{"compound": "aluminium oxide", "space_group": "#160", "system": "(0001) plane strained biaxially by +1.5%", "method": "vdW-DF3-opt2", "energy relative to the unstrained cell [meV/atom]": 6.738, "mean in-plane stress, positive in tension [GPa]": 7.642}
{"compound": "AsCdPSi", "space_group": "#24", "method": "DFT (PBEsol)", "lowest optical phonon at the zone centre (negative if imaginary) [cm⁻¹]": 52.52}
{"compound": "PdPtSr2", "space_group": "#160", "method": "r²SCAN+D3(BJ)", "formation energy [eV/atom]": -0.57}
{"compound": "In2LaZn", "space_group": "#12", "method": "DFT (PBEsol)", "density of states within about 0.4 eV of the Fermi level [states/eV per atom]": 0.521, "highest zone-centre vibration of the computed cell [cm⁻¹]": 162.2}
{"compound": "Ca2O4V", "space_group": "#139", "system": "at the lattice parameters of Sr2VO4", "method": "r2SCAN meta-GGA", "remark": "without LO-TO splitting", "highest zone-center phonon frequency [cm-1]": 556}
{"compound": "TiZr2", "space_group": "#139", "method": "r2SCAN meta-GGA", "resistivity times mean free path, ρλ (in the basal plane) [10⁻¹⁶ Ω m²]": 9.983, "resistivity times mean free path, ρλ (along c) [10⁻¹⁶ Ω m²]": 7.947}
{"compound": "Pt7Cu", "space_group": "Fm-3m", "method": "DFT (PBEsol)", "electron-phonon coupling constant λ": 0.398, "electrons' mean free path at 300 K [nm]": 7.191}
{"compound": "BaCdO4Sn", "space_group": "#26", "method": "r²SCAN+D3(BJ)", "remark": "doubtful: it includes the strain energy of another functional's geometry", "energy of mixing from Ba2SnO4 and Cd2SnO4 in the Pbam structure [meV/atom]": 31.88}
{"compound": "Ge6Si3Sn", "space_group": "#8", "method": "PET-OMAD-S (machine-learned potential)", "volume [Å³/atom]": 22.9}
{"compound": "Ag2LiS4Sb", "space_group": "#82", "system": "uniaxially strained by -0.5% along [110]", "method": "r2SCAN meta-GGA", "volume [Å³/atom]": 23.3}
{"compound": "BaCaAuAs", "space_group": "F-43m", "method": "WC", "elastic constant C44 [GPa]": 12.13, "Poisson's ratio (Hill average)": 0.327, "longitudinal speed of sound in a polycrystal [km/s]": 3.258, "transverse speed of sound in a polycrystal [km/s]": 1.653, "elastic Debye temperature [K]": 183.9}
{"compound": "pyrite-type palladium diselenide", "system": "at 8 GPa", "method": "SG4", "volume [Å³/atom]": 18.0, "measured": "PdSe2 (Pbca) at ambient pressure: volume 21.20 Å³/atom (diffraction)"}
{"compound": "MoSiTi", "space_group": "#189", "method": "r2SCAN meta-GGA", "volume [Å³/atom]": 15.0}
{"compound": "Br3CsGa", "space_group": "#2", "method": "DFT (PBEsol)", "remark": "doubtful", "lattice constant a [Å]": 6.557}
{"compound": "Al2ScSi2", "space_group": "#164", "method": "PET-MAD-S 1.6 (machine-learned potential)", "remark": "without LO-TO splitting", "highest zone-center phonon frequency [cm-1]": 378}
{"compound": "CGaTaTi", "space_group": "#164", "system": "(0001) plane strained biaxially by -1.5%", "method": "GAM", "volume [Å³/atom]": 13.5}